Computed values

* Mg$_3$CdZn$_4$S$_8$ in No. 6: mBJ calculated band gap 3.73 eV
* TiO$_2$ (titanium dioxide) in No. 180: DFT (PBEsol) volume 19.7 Å³ per atom [observed: TiO2 (P42/mnm): volume = 10.41 Å³/atom (diffraction)]